Compound	Symmetry	Case	observed	Functional	Remark	Result
GaGdO$_{3}$	Pm$\bar{3}$m, no. 221	-	-	HSE06	-	Im(ñ) at 589 nm 0.000
Zn$_{3}$CdSe$_{2}$Te$_{2}$	R3m, no. 160	-	-	HSE06	-	calculated band gap E$_{g}$ 1.47 eV
RhCo$_{2}$Nb$_{3}$	Cm, no. 8	at p = 6 GPa	-	r²SCAN	-	electronic density of states near the Fermi level (within about 0.4 eV) 0.985 states/eV per atom
MnSiN$_{2}$	P6$_{3}$/mmc, no. 194	-	-	SevenNet-l3i5 (machine-learned potential)	not the ground state; doubtful: it relaxed to a cell whose proportions differ from the given one's by over 8%	second-order elastic constant C$_{44}$ 44.93 GPa; Poisson's ratio (Hill) 0.335; polycrystalline longitudinal sound velocity 7.400 km s⁻¹; transverse elastic wave velocity in the polycrystal 3.686 km s⁻¹; elastic Debye temperature θ$_{D}$ 551.6 K
C2N4O4Te3	C2/c	+3% uniaxial strain along [100]	-	SCAN	-	calculated band gap E$_{g}$ 0.80 eV
Ce2Pt4ZnSn3	P-4m2	-0.75% biaxial strain in the (110) plane	-	PBEsol	-	largest single-site spin moment (m$_{max}$) 0.688 Bohr magnetons; elastic strain energy 0.351 meV atom⁻¹; half-trace of the in-plane stress tensor (compression negative) -0.318 GPa; electronic density of states near the Fermi level (within about 0.2 eV) 2.211 states/eV per atom; spin polarization near E$_{F}$ 68.21 %
CuAg$_{3}$Br$_{8}$	R$\bar{3}$m, no. 166	-	-	revTPSS	-	electronic density of states near the Fermi level (within about 0.4 eV) 0.860 states/eV per atom
Tl$_{2}$O$_{2}$ClBr	Pmm2, no. 25	-	-	HSE06+D3	-	calculated min. direct gap 1.936 eV
CdLi$_{2}$Te$_{2}$	P2$_{1}$/m, no. 11	at p = 0.5 GPa	-	GW (G0W0 from HSE06)	-	calculated band gap E$_{g}$ 1.79 eV
Mo2Ag3Co3	Amm2	-	-	r²SCAN	-	electronic density of states near the Fermi level (within about 0.2 eV) 0.641 states/eV per atom; spin polarization near E$_{F}$ 26.87 %; largest single-site spin moment (m$_{max}$) 1.579 Bohr magnetons
Zn$_{2}$HgTe$_{3}$	Cc, no. 9	-	-	Stillinger-Weber (force field)	-	Voigt–Reuss–Hill shear modulus 18.16 GPa; Young's modulus E in the Hill approximation 48.51 GPa; Poisson's ratio (Hill) 0.336; polycrystalline longitudinal sound velocity 3.342 km s⁻¹; transverse elastic wave velocity in the polycrystal 1.661 km s⁻¹; elastic Debye temperature θ$_{D}$ 178.5 K
Ba3Ta2CrO9	P-3m1	+2% uniaxial strain along [0001]	-	LDA	-	electronic density of states near the Fermi level (within about 0.4 eV) 0.159 states/eV per atom; spin polarization near E$_{F}$ -62.97 %; largest single-site spin moment (m$_{max}$) 1.911 Bohr magnetons
NiSi	Pmmn	-	NiSi (Pnma): volume = 12.15 Å³/atom (diffraction)	LDA	-	average volume per atom 11.0 Å³ per atom
AlZn$_{2}$PN$_{4}$	I$\bar{4}$, no. 82	-	-	optB88-vdW	-	m$_{h}$* (harmonic average over directions) 1.165 m0
InPd$_{3}$Ag$_{3}$Sb	Imm2, no. 44	+1.2% (010) biaxial strain	-	vdW-DF3-opt2	-	electronic density of states near the Fermi level (within about 0.2 eV) 0.380 states/eV per atom
orthorhombic perovskite InBiO$_{3}$	Pna2$_{1}$, no. 33	-	-	HSE06	-	E$_{onset}$ (α = 10 μm⁻¹) 4.330 eV; optical reflectance for 589 nm light 15.76 %; refractive index n (λ = 589 nm) 2.317; Im(ñ) at 589 nm 0.000; refractive index n (λ = 193 nm) 2.251; Im(ñ) at 193 nm 1.486
C$_{6}$H$_{8}$N$_{8}$O$_{8}$	C2/m, no. 12	at p = 6 GPa	C6H8N8O8 (C2/m) at ambient pressure: volume = 9.69 Å³/atom (294 K, diffraction)	rVV10	doubtful: the cell isn't fully relaxed	average volume per atom 8.1 Å³ per atom
Na2SeS	P63mc	-	-	LDA	doubtful	m$_{h}$* (harmonic average over directions) 0.578 m0
PtSn$_{2}$NbTe$_{7}$Se	Pm, no. 6	ε = -2.25% along [001], all other strain components zero	-	HSE06	-	electronic density of states near the Fermi level (within about 0.4 eV) 0.336 states/eV per atom
CdK$_{2}$SiTe$_{4}$	I$\bar{4}$2m, no. 121	-	-	PBEsol	-	lowest ω$_{opt}$(Γ) (< 0 if imaginary) 40.00 cm^-1
SnPt3Te8	P-3m1	-	-	rev-vdW-DF2	-	average volume per atom 26.4 Å³ per atom
Al$_{5}$InP$_{3}$Sb$_{3}$	P3m1, no. 156	-1.6% (0001) biaxial strain	-	PET-OMat-S (machine-learned potential)	-	elastic strain energy 4.742 meV atom⁻¹; half-trace of the in-plane stress tensor (compression negative) -1.800 GPa
In5Ga2PSb6	R3m	+1% biaxial strain in the (0001) plane	-	r²SCAN	-	a 4.533 Å; unit-cell parameter c 76.62 Å; crystallographic density D$_{x}$ 5.388 g cm⁻³; average nearest-neighbor distance 2.711 Å; distance from indium to the closest atom in its first coordination shell 2.707 Å; longest In–neighbour distance in the first coordination sphere 2.847 Å
NbV4Rh5	P4/mmm	+2.4% uniaxial strain along [100]	-	WC	-	electronic density of states near the Fermi level (within about 0.2 eV) 1.132 states/eV per atom